Calculated properties

We ran HSE on Mg4P6N12S (space group I-43m, No. 217) and found that its calculated band gap is 6.38 eV. We ran r²SCAN on Fe2CoNi (space group P4/mmm, No. 123) and found that its net moment is 2.17 μB/atom. We ran r²SCAN, from the Fermi surface on KBaBiNbO6 (space group F-43m, No. 216) and found that its mean plasma frequency is 3.00 eV. We ran G0W0 from HSE06 on Ra2HfTiO6 (space group Fm-3m, No. 225) (start: HSE06, carriers: holes) and found that its hole mass by G0W0, in the lightest direction is 1.37 mₑ, its hole mass by G0W0, in the heaviest direction is 1.37 mₑ, its assured density-of-states mass of the holes by G0W0 is 1.93 mₑ, its complexity factor of the holes by G0W0 is 1.7 and its assured complexity factor of the holes by G0W0 is 1.7. We ran r²SCAN+rVV10 on Sn3SbTe2 (space group P-3m1, No. 164) and found that its spin polarisation of the current, negative for the minority spin is 0.00 %, its root-mean-square Fermi velocity is 7.62 10⁵ m/s, its lowest plasma frequency of any direction is 4.84 eV, its resistivity times mean free path is 17.7 10⁻¹⁶ Ω m², its resistivity times mean free path, along the best axis is 17.5 10⁻¹⁶ Ω m² and its resistivity times mean free path, along the worst axis is 18.0 10⁻¹⁶ Ω m². We ran r²SCAN on the (101) surface of Fe2NiPd (space group P4/mmm) and found that its work function is 4.40 eV. We ran r²SCAN+U on AgPb2Zn2GaW2O12 (space group I41/acd, No. 142) (temperature: 300) and found that its lattice thermal conductivity in its best direction at 300 K by the Boltzmann equation in r2SCAN+U is 1.16 W/(m K), its mean lattice thermal conductivity with one isotope of each element at 300 K by the Boltzmann equation in r2SCAN+U is 1.15 W/(m K), its share of the heat-carrying phonons' scattering that is by four-phonon collisions at 300 K by the Boltzmann equation in r2SCAN+U is 20.6 %, its free path beyond which half of the heat is carried at 300 K by the Boltzmann equation in r2SCAN+U is 4.5 nm, its lattice thermal conductivity along a at 300 K by the Boltzmann equation in r2SCAN+U is 1.16 W/(m K) and its lattice thermal conductivity along b at 300 K by the Boltzmann equation in r2SCAN+U is 1.16 W/(m K). We ran r²SCANh on Cs2Au2CdP2 (space group C2/m, No. 12) and found that its volume is 38.2 Å³/atom. We ran r²SCAN on discandium trisulfide (space group P63/m, No. 176) (temperature: 300) and found that its share of the heat-carrying phonons' scattering that is by four-phonon collisions at 300 K by the Boltzmann equation in r2SCAN is 4.5 % and its free path beyond which half of the heat is carried at 300 K by the Boltzmann equation in r2SCAN is 18.3 nm. We ran PBEsol+U, on the structure from r²SCAN+rVV10, of the electrons alone, at long wavelengths on Mn3Sb2S6 (space group Cmc21, No. 36) and found that its refractive index is 3.436 and its birefringence is 0.303. When Al2TiSn3Ta2O16 (space group P2, No. 3) is calculated with r²SCAN, the bulk modulus is 216 GPa. We ran r²SCAN+DMFT at 600 K with no U on the anions on layered perovskite SRO214 (space group I4/mmm, No. 139) (double counting: following, bands: r2scan, kelvin: 600, wavelength: 633) and found that its paramagnet's gap in DMFT's optics is 0.0 eV, its reflectance at 633 nm by DMFT is 13 %, its absorption coefficient at 633 nm by DMFT is 7.5 per μm, its weight of the conductivity under 0.5 eV by DMFT, as a share of the bands' is 77 %, its solar absorptance of a metal's flat surface by DMFT is 69 % and its daylight transmittance of a 10 nm film by DMFT is 80 %. When BiSiSe3 (space group R-3, No. 148) is calculated with r²SCAN+rVV10, the density is 5.75 g/cm³, the energy above competing phases is -29 meV/atom and the cohesive energy is 3.57 eV/atom. We ran GGA-PBEsol on MgSi10C10 (space group P3m1, No. 156) and found that its calculated band gap is 1.16 eV. We ran r²SCANh on bismuth silicon oxide (space group I23, No. 197) (remark: without LO-TO splitting) and found that its top optical phonon is 848 cm-1. In experiments on it, the highest zone-centre phonon is 822 cm⁻¹ (90 K, infrared reflectivity). We ran Boltzmann equation in PET-MAD, on a structure that the potential relaxed and DFT didn't, with Al's mass set to 69.7 on ZnAlGeN3 (space group C2221, No. 20) (temperature: 300, mass of: Al, mass: 69.7) and found that its share of the lattice thermal conductivity that is tunnelling between modes at 300 K by the Boltzmann equation in a learned potential, with one element's mass changed is 0.37 %, its share of the heat-carrying phonons' scattering that is by four-phonon collisions at 300 K by the Boltzmann equation in a learned potential, with one element's mass changed is 2.7 %, its free path beyond which half of the heat is carried at 300 K by the Boltzmann equation in a learned potential, with one element's mass changed is 343.6 nm, its lattice thermal conductivity along a at 300 K by the Boltzmann equation in a learned potential, with one element's mass changed is 72.83 W/(m K), its lattice thermal conductivity along b at 300 K by the Boltzmann equation in a learned potential, with one element's mass changed is 81.69 W/(m K) and its lattice thermal conductivity along c at 300 K by the Boltzmann equation in a learned potential, with one element's mass changed is 85.79 W/(m K). When iron(IV) fluoride (space group C2/c, No. 15) (temperature: 300) is calculated with Boltzmann equation in the hybrid HSE06 (remark: without scattering by spins), the mean lattice thermal conductivity at 300 K by the Boltzmann equation in HSE06 is 1.11 W/(m K), the lattice thermal conductivity in its worst direction at 300 K by the Boltzmann equation in HSE06 is 0.58 W/(m K) and the ratio of the best direction's lattice thermal conductivity to the worst's at 300 K by the Boltzmann equation in HSE06 is 2.37. We ran r²SCAN+rVV10 on Li6Cd5SnSb4 (space group P1) and found that its net moment is 0.00 μB/atom. When TcGe (space group Pnma, No. 62) is calculated with r²SCAN, the volume is 15.1 Å³/atom. When YBi7Mo4O24 (space group P1, No. 1) is calculated with r²SCAN, the bulk modulus is 52 GPa. When the (001) facet of MgZn2NF3 (space group P4/mmm, No. 123) is calculated with r²SCAN, the surface energy is 0.50 J/m2. We ran r²SCAN on Ag6Al7O12 (space group C2/m, No. 12) and found that its net moment is 0.00 μB/atom. When AlRhO3 (space group R3m, No. 160) is calculated with r²SCAN, the lattice thermal conductivity in its best direction at 300 K by the Boltzmann equation in r2SCAN is 111.92 W/(m K) and the ratio of the lattice thermal conductivity to the linear expansion at 300 K in r2SCAN is 19.09 MW/m. We ran r²SCAN on the (211) surface of TaVTc2 (space group Fm-3m) and found that its work function is 3.98 eV. We ran r²SCAN+rVV10 with independent particles and HSE06's gap on Y2ZnS4 (space group Fd-3m, No. 227) and found that its spread of the onset of absorption between polarisations is 0.00 eV, its electronic permittivity by independent particles is 5.71, its limiting solar efficiency of a film 500 nm thick is 11.7 % and its absorption coefficient at 589 nm is 0.47 per μm. When NaAgCu2O4 (space group C2/m, No. 12) is calculated with r²SCAN+U, the energy of formation is -0.81 eV/atom. We ran Boltzmann equation in the hybrid HSE06 on Ba3Al6Si2O16 (space group P1) and found that its share of the lattice thermal conductivity that is tunnelling between modes at 300 K by the Boltzmann equation in HSE06 is 27.66 %, its ratio of the best direction's lattice thermal conductivity to the worst's at 300 K by the Boltzmann equation in HSE06 is 1.41, its lattice thermal conductivity in its worst direction at 300 K by the Boltzmann equation in HSE06 is 1.46 W/(m K), its mean width of the phonons, as a share of their frequency, at 300 K by the Boltzmann equation in HSE06 is 2.49 % and its mean lattice thermal conductivity in HSE06 at 300 K is 1.73 W/(m K). We ran r²SCAN+U on CaMn2O3 (space group P-3m1) and found that its shear modulus is 67 GPa and its Young's modulus is 174 GPa. When VRuRh6Ir (space group Cmmm) is calculated with r²SCAN, the net moment is 0.00 μB/atom. When Ca7Ti6Nb2O24 (space group R32, No. 155) is calculated with HSE, the calculated band gap is 3.82 eV. We ran r²SCAN on lanthanum oxytelluride (space group P-3m1, No. 164) (remark: without LO-TO splitting) and found that its top optical phonon is 387 cm-1. When epsilon-bismuth sesquioxide (space group Pccn, No. 56) is calculated with r²SCAN+rVV10, the bulk modulus is 36 GPa. As measured, Bi2O3 (alpha, monoclinic, P21/c) has a bulk modulus of 85.4 GPa (powder, 300 K, high-pressure synchrotron XRD).